Simulation summary

Task: estimate the WC result for Ag₆CdIn (P4/mmm, No. 123).
Answer: E_form -0.06 eV atom⁻¹

Task: estimate the LDA result for Al₄ZrTiO₁₀ (Amm2, No. 38) (remark: doubtful: it includes the strain energy of another functional's geometry).
Answer: E_form -3.48 eV atom⁻¹

Q: What does r2SCAN+rVV10 give for Ba₂SnPbO₆ (P4/mmm, No. 123)?
A: The E_form is -2.26 eV atom⁻¹.

Q: What does PBEsol give for Ti₃Cr₅ (Cmmm, No. 65)?
A: The E_form is 0.08 eV atom⁻¹.

Q: What does RPA@r2SCAN give for ScHfNO₂ (I2₁2₁2₁, No. 24)?
A: The E_form is -2.91 eV atom⁻¹.

Q: What does r²SCAN give for CuGe4Se3Te2 (I4mm)?
A: The E_form is -0.04 eV atom⁻¹.

Task: estimate the r²SCAN result for Mn2NiAl3 (P4/mmm).
Answer: E_form -0.45 eV atom⁻¹

Q: What does SCAN+rVV10 give for Cu₃ZnAl₂ (Imma, No. 74) (remark: doubtful: it includes the strain energy of another functional's geometry)?
A: The E_form is -0.25 eV atom⁻¹.

Task: estimate the PBEsol result for full-Heusler MnCo₂Ge.
Answer: E_form -0.28 eV atom⁻¹
In the lab, it shows a formation enthalpy of -127 kJ/mol (give or take 0.031, at 298 K, by direct synthesis calorimetry).

Task: estimate the r²SCAN result for Ga₅Al₃N₄As₄ (R3m, No. 160).
Answer: E_form -0.35 eV atom⁻¹

Q: What does PBEsol give for Cu₃Al (P6₃/mmc, No. 194)?
A: The E_form is -0.20 eV atom⁻¹.
When Cu3Al (phase not stated) is measured, the formation enthalpy is -16.8 kcal/mol (298 K).

Task: estimate the PBEsol result for Zn2Pb3SnS6 (P3m1).
Answer: E_form -0.47 eV atom⁻¹

Q: What does r²SCAN give for La₂GaNiO₆ (R3̄, No. 148)?
A: The E_form is -2.74 eV atom⁻¹.

Q: What does PBEsol give for NbAsO₅ (P4/nmm, No. 129)?
A: The E_form is -1.99 eV atom⁻¹.

Task: estimate the PBEsol result for Au₈Zn₃ (C2/m, No. 12).
Answer: E_form -0.15 eV atom⁻¹

Q: What does PET-OMAD-S (machine-learned potential) give for Y₃Rh₂AuIn₃ (P6̄2m, No. 189)?
A: The E_form is -0.76 eV atom⁻¹.